ScTiN2 (space group R-3m); hybrid DFT (HSE06); calculated bandgap energy: 0.00 eV
Ba₂O₆ScTa (space group P4/mmm, no. 123); ωB97X; calculated smallest valence-to-conduction band gap at the same k-point: 9.509 eV; vs expt.: Ba2O6ScTa (Fm-3m): band gap = 4.66 eV (powder, diffuse reflectance)
CaLa₂O₆Ti (space group R-3, no. 148); hybrid DFT (HSE06); lowest optical-branch frequency at the BZ center (negative for an imaginary mode): 66.58 cm-1
AlHf₃N₂ (space group Immm, no. 71); DFT (r2SCAN); formation enthalpy: -0.93 eV per atom
Mo₂W₇ (space group P-3m1, no. 164); DFT (PBEsol); C33: 523.5 GPa; C44: 158.7 GPa; Poisson's ratio from the Hill-averaged bulk and shear moduli: 0.288; longitudinal sound velocity vl (polycrystalline): 5.461 km s⁻¹; shear sound speed (polycrystalline): 2.981 km s⁻¹; θD^el: 396.1 K
AsAu₂PSe₈ (space group P1, no. 1); r²SCAN+D3(BJ); lowest optical-branch frequency at the BZ center (negative for an imaginary mode): 37.01 cm-1
NiCN₂ (nickel cyanamide) (space group R-3m, no. 166); hybrid DFT (HSE06); formation enthalpy: -0.08 eV per atom
GaTaV (space group Imma, no. 74); DFT (PBEsol); N(E) within ~0.2 eV of EF: 0.733 states/eV per atom; Voigt–Reuss–Hill shear modulus: 107.8 GPa; modulus of elasticity (Hill average): 273.1 GPa; Poisson's ratio from the Hill-averaged bulk and shear moduli: 0.267; longitudinal sound velocity vl (polycrystalline): 5.486 km s⁻¹; shear sound speed (polycrystalline): 3.094 km s⁻¹
Al₃AsGa₂P₄ (space group Imm2, no. 44), at 2 GPa; GFN1-xTB (tight binding); average volume per atom: 21.3 Å3/atom
Au₂TaTi₃ (space group Amm2, no. 38); MS-PBEl; N(E) within ~0.2 eV of EF: 0.950 states/eV per atom
AsB₅N₃P (space group Imm2, no. 44), +0.75% shear strain between [001] and [100]; GFN1-xTB (tight binding) (remark: without LO-TO splitting); highest phonon wavenumber at q = 0 (without LO–TO splitting): 984 cm-1
As₃Ga₅PSb (space group R3m, no. 160); GFN1-xTB (tight binding); lowest optical-branch frequency at the BZ center (negative for an imaginary mode): 24.57 cm-1
GeIn₃Sb₃Sn₂ (space group R3, no. 146); DFT (r2SCAN); formation enthalpy: 0.02 eV per atom
BeCd₂STe₂ (space group P6₃mc, no. 186), on the lattice of BeZn2STe2; SCAN; calculated smallest valence-to-conduction band gap at the same k-point: 0.828 eV
AlIrMnTa (space group F-43m, no. 216), -0.75% uniaxial strain along [111]; DFT (PBEsol); E(ε) − E(0): 0.893 meV per atom; uniaxial tensile stress (negative in compression): -2.672 GPa
Pb₃Se₂Te₃Zn₂ (space group R3m, no. 160); DFT (PBEsol); average volume per atom: 33.9 Å3/atom
gray elemental selenium, -3% biaxial strain in the (0001) plane, other dimensions held; rev-vdW-DF2; E(ε) − E(0): 9.030 meV per atom; mean in-plane normal stress in the tension-positive convention: -1.557 GPa
Se₆Sn₂Ti (space group C2/m, no. 12); rVV10 (remark: without LO-TO splitting); highest phonon wavenumber at q = 0 (without LO–TO splitting): 243 cm-1
Ga₂Rh₃Zn (space group P4/mmm, no. 123); DFT (PBEsol); average volume per atom: 13.3 Å3/atom
HScSe (space group P-6m2, no. 187); hybrid DFT (HSE06); C13: 41.11 GPa; C33: 219.2 GPa; C44: 78.79 GPa; Poisson's ratio from the Hill-averaged bulk and shear moduli: 0.192; longitudinal sound velocity vl (polycrystalline): 6.386 km s⁻¹; shear sound speed (polycrystalline): 3.945 km s⁻¹
MgGeP2 (space group P-4m2), -1% uniaxial strain along [100]; DFT (r2SCAN); lowest optical-branch frequency at the BZ center (negative for an imaginary mode): 106.3 cm-1
BeCN₂ (space group I-4m2, no. 119), +2% uniaxial strain along [001]; DFT (r2SCAN); lowest optical-branch frequency at the BZ center (negative for an imaginary mode): 361.9 cm-1; phonon thermal conductivity perpendicular to the c-axis at room temperature: 69.33 W/(m·K)
AgGaSc₂ (space group Fm-3m, no. 225); DFT-LDA (remark: doubtful: it includes the strain energy of another functional's geometry); formation enthalpy: -0.51 eV per atom
wurtz-kesterite Ag₂S₄SiZn, +3% biaxial strain in the (010) plane; DFT (r2SCAN); ε(0): 9.6
STe₃Zn₄ (space group C2/m, no. 12); DFT (PBEsol); average volume per atom: 21.1 Å3/atom
Ag₂BGaSSe₃ (space group P1, no. 1), +2% biaxial strain in the (001) plane; DFT (r2SCAN); average volume per atom: 21.2 Å3/atom
SnReS4 (space group Cm); hybrid DFT (HSE06); N(E) within ~0.2 eV of EF: 0.112 states/eV per atom
Cd₂Hg₂S₃Te (space group R3m, no. 160); DFT (PBEsol); C44: 12.32 GPa; Poisson's ratio from the Hill-averaged bulk and shear moduli: 0.376; longitudinal sound velocity vl (polycrystalline): 3.361 km s⁻¹; shear sound speed (polycrystalline): 1.500 km s⁻¹; θD^el: 167.7 K
CaIn2Sn2 (space group P-3m1); optB88-vdW; calculated bandgap energy: 0.00 eV
Ca₂PSbSn₂ (space group P4mm, no. 99); DFT (PBEsol); formation enthalpy: -0.65 eV per atom
NaTaN2 (space group I-42d); DD-r²SCANH; calculated smallest valence-to-conduction band gap at the same k-point: 4.282 eV
CaSrF2 (space group C2/m); r²SCAN+SOC; N(E) within ~0.4 eV of EF: 0.431 states/eV per atom